Computed values

Tl2FeFCl3 in Immm; vdW-DF2 (remark: not the ground state); maximum spin magnetic moment on a single atom 3.662 μ_B
scheelite-type ErAsO4, at the lattice parameters of GdAsO4; DFT-PBEsol; maximum spin magnetic moment on a single atom 2.879 μ_B
BaSrMnZn2As2O2 in I4mm; DFT-HSE06; maximum spin magnetic moment on a single atom 4.460 μ_B
wolframite nickel tungstate, +4.5% [010] uniaxial strain, lateral dimensions fixed; DFT-PBEsol; maximum spin magnetic moment on a single atom 1.534 μ_B; elastic strain energy 15.76 meV atom⁻¹; σ_uniaxial (tensile > 0) 10.66 GPa; vs experiment: NiWO4 (P2/c): ordered moment = 2.25 μB (for Ni, by neutron diffraction, on a single crystal)
YCr2AlO6 in R3, R3 site ordering, fraction of unlike pairs = 12%; DFT-r2SCAN (remark: not the ground state); maximum spin magnetic moment on a single atom 2.604 μ_B; energy measured from that of the R3 ordering with an unlike-pair fraction of 100% -2.861 meV atom⁻¹
MnAl2TiO6 in R3, biaxial ε_∥ = +0.5%, (0001) plane; DFT-HSE06 (remark: not the ground state); maximum spin magnetic moment on a single atom 4.319 μ_B; elastic strain energy 0.751 meV atom⁻¹; avg. in-plane stress (+ = tension) 2.519 GPa
La2Fe17B3 in R-3m; DFT-PBE; maximum spin magnetic moment on a single atom 2.650 μ_B
V2W3O12 in Pbcn; HLE17; maximum spin magnetic moment on a single atom 1.866 μ_B
Mg7CuO8 in P4/mmm; DFT-HSE06; maximum spin magnetic moment on a single atom 0.777 μ_B
K2VCl3F in Immm, ↑↓↑↓ spin stacking of (001) planes; HSE12s; maximum spin magnetic moment on a single atom 2.698 μ_B
TaCoPd6 in P-6m2, at the lattice parameters of TaNbPd6; HSEsol; maximum spin magnetic moment on a single atom 2.460 μ_B
Mn2Ag2AsS6 in C2/m, C2/m order with 56% unlike pairs; DFT-PBEsol (remark: doubtful: the cells may differ in a second way, such as a distortion that only some of them made, so their differences needn't come from the stated change); maximum spin magnetic moment on a single atom 2.493 μ_B; energy measured from that of the C2/m ordering with an unlike-pair fraction of 67% -11.84 meV atom⁻¹